Computed values

compound	space group	system	functional	remark	result	experiment
Cs$_{2}$KAt$_{3}$	P-3m1	-	PET-MAD-S 1.6 (machine-learned potential)	doubtful: it relaxed to a cell whose proportions differ from the given one's by over 8%	mean atomic volume 59 Å^3/atom	-
SrAg$_{5}$	P6/mmm	-	DFT-LDA	-	density of states within about 0.2 eV of the Fermi energy 0.386 states/eV per atom	-
Ta3Mo2	R-3m	-	EAM (force field)	-	bulk modulus B$_{0}$ 214 GPa	-
RbNa$_{2}$LaI$_{6}$	R3	-	AM05	doubtful: it includes the strain energy of another functional's geometry	ΔH$_{f}$ -1.5 eV per atom	-
Ca$_{4}$NBiTe	Cmcm	-	HSE	-	calculated E$_{g}$ (direct) 1.730 eV	-
CsNa$_{2}$CuS$_{2}$	I4/mmm	-	evGW0@r2SCAN	-	calculated electronic band gap 4.0 eV	-
BaCaNiSbO$_{6}$	F-43m	-	PET-OMAD-S (machine-learned potential)	-	highest zone-center phonon frequency of the computed cell 650.7 1/cm	-
HfGe	P63/mmc	-	r²SCAN	-	mean atomic volume 20 Å^3/atom	-
CsGeSb	P3m1	-	GGA-PBEsol	doubtful	static dielectric constant κ 25	-
3R-LaCuO$_{2}$	-	-	rev-vdW-DF2	-	mean atomic volume 18 Å^3/atom	volume = 18.10 Å³/atom (diffraction)
Zr$_{6}$CoIn$_{2}$	P-62m	-	GGA-PBEsol	-	second-order elastic constant C$_{33}$ 165.6 GPa; second-order elastic constant C$_{44}$ 43.25 GPa; Poisson's ratio ν$_{H}$ in the Hill approximation 0.319; longitudinal sound speed in the polycrystalline material 4.755 km s⁻¹; S-wave velocity of the polycrystalline material 2.451 km s⁻¹; θ$_{D}$^el 297.3 K	-
Ca$_{2}$In$_{3}$Sn	Cm	-	HSE	-	density of states within about 0.2 eV of the Fermi energy 0.318 states/eV per atom	-
CdSiN$_{2}$	I-42d	biaxial ε$_{∥}$ = +2.4%, (001) plane	DFT-LDA	-	static dielectric constant κ 12	-
In$_{2}$Al$_{5}$As$_{7}$	R3m	-	r²SCAN	doubtful	CBM effective mass 0.34 m₀	-
ZnInPS	R3m	-	TASK	-	calculated E$_{g}$ (direct) 2.178 eV	-
Ga$_{5}$AlN$_{6}$	P3m1	-	HSE	-	calculated E$_{g}$ (direct) 3.269 eV	-
BaSrZr$_{2}$O$_{6}$	R3	-	DD-RSH-CAM	-	calculated electronic band gap 7.6 eV	-
MgBi$_{2}$	I4$_{1}$22	-	DFT-LDA	-	bulk modulus B$_{0}$ 33 GPa	-
YScInAl	P4mm	-	MS-B86bl	-	mean atomic volume 23 Å^3/atom	-
BaSrCu$_{2}$As$_{2}$	P-3m1	-	r²SCAN	-	ΔH$_{f}$ -0.9 eV per atom	-
Pt$_{3}$Rh	Pm-3m	under an applied pressure of 2 GPa	HSE12s+SOC	-	mean atomic volume 15 Å^3/atom	-
CaPtSn2Si	I4mm	-	HSE	-	lowest q = 0 optical phonon frequency ν$_{opt}$ (minus sign if imaginary) 81.72 1/cm	-
B$_{4}$PAs$_{2}$Sb	Pmm2	-	GGA-PBEsol	-	ΔH$_{f}$ 0.0 eV per atom	-
MgCd$_{3}$Zn$_{3}$S$_{7}$	R3m	-	revM11	doubtful: the k-mesh, or the interpolation on it, may be too coarse	calculated E$_{g}$ (direct) 11.69 eV	-